Cu2ZnGeTe4 (I-42m) (+1% biaxial strain in the (110) plane) was studied in DFT-r2SCAN, where its cell volume per atom equals 28 Å³/atom.
tetragonal Ti2MnIn (P4/mmm) (at 4 GPa) was studied in DFT (LDA), where its cell volume per atom equals 15 Å³/atom.
hexagonal Nb4InSnC2 (P-6m2) was studied in DFT-HSE06, where its cell volume per atom equals 16 Å³/atom.
orthorhombic MgYAu2 (Amm2) was studied in DFT-HSE06, where its cell volume per atom equals 22 Å³/atom.
CaFe7O12 (Im-3) was studied in optPBE-vdW (remark: not the ground state), where its cell volume per atom equals 9 Å³/atom.
rhombohedral InGa3Al3As7 (R3m) (biaxially strained by -0.75% in the (0001) plane) was studied in DFT-PBEsol, where its cell volume per atom equals 23 Å³/atom.
hexagonal Hf4InGaN2 (P-6m2) was studied in DFT-r2SCAN, where its cell volume per atom equals 16 Å³/atom.
tetragonal Cu4Ag5 (I4/mmm) was studied in DFT-PBEsol, where its cell volume per atom equals 14 Å³/atom.
orthorhombic LiAlZr2O6 (Pmm2) was studied in SevenNet-l3i5 (machine-learned potential), where its cell volume per atom equals 13 Å³/atom.
Within DFT-PBEsol, orthorhombic MoCoNi2Si5 (Imm2) is found to have a cell volume per atom of 13 Å³/atom.
Within DFT (LDA), trigonal Cd2NiO3 (P-3m1) (↑↑ spin arrangement) is found to have a cell volume per atom of 11 Å³/atom.
Pb5SnS3Te3 (P3m1) (-1.2% uniaxial strain along [0001]) was studied in PET-OMAD-S (machine-learned potential), where its cell volume per atom equals 29 Å³/atom.
Within DFT-PBEsol, La2Au6Al (P-3m1) (-1.6% uniaxial strain along [0001]) is found to have a cell volume per atom of 21 Å³/atom.
tetragonal CaTiO3 was studied in PET-OMat-S (machine-learned potential), where its cell volume per atom equals 11 Å³/atom. Measurements on it find a volume of 11.76 Å³/atom (298 K, diffraction).
Within DFT-r2SCAN, Ba2PtCuSb2 (P-6m2) is found to have a cell volume per atom of 30 Å³/atom.
Within MACE-MPA-0+D3(BJ) (machine-learned potential), triclinic C4H20B4Cl2N2O6 (P-1) (at 3 GPa) is found to have a cell volume per atom of 9 Å³/atom.
Cs3RbSe2 (Fmmm) was studied in DFT-HSE06, where its cell volume per atom equals 49 Å³/atom.
Within DFT-HSE06, Na2HgSiSSe3 (Cm) is found to have a cell volume per atom of 25 Å³/atom.
Within DFT-r2SCAN, Cu2In5GaP4S4 (I-42m) is found to have a cell volume per atom of 23 Å³/atom.
Within DFT-HSE06, Pb2CoTeO6 (R-3) is found to have a cell volume per atom of 13 Å³/atom. Experimentally, Pb2CoTeO6 (Fm-3m) has a volume of 12.82 Å³/atom (diffraction).
tetragonal ZrTiIr4Cu2 (P4/mmm) (at 2 GPa) was studied in DFT-r2SCAN, where its cell volume per atom equals 14 Å³/atom.
rhombohedral NaLaZr2O6 (R3) was studied in DFT-r2SCAN, where its cell volume per atom equals 14 Å³/atom.
Ir2RhSe8 (P-1) was studied in DFT-PBEsol, where its cell volume per atom equals 19 Å³/atom.
triclinic HfTiMo2O10 (P-1) was studied in r2SCAN+D3(BJ), where its cell volume per atom equals 15 Å³/atom.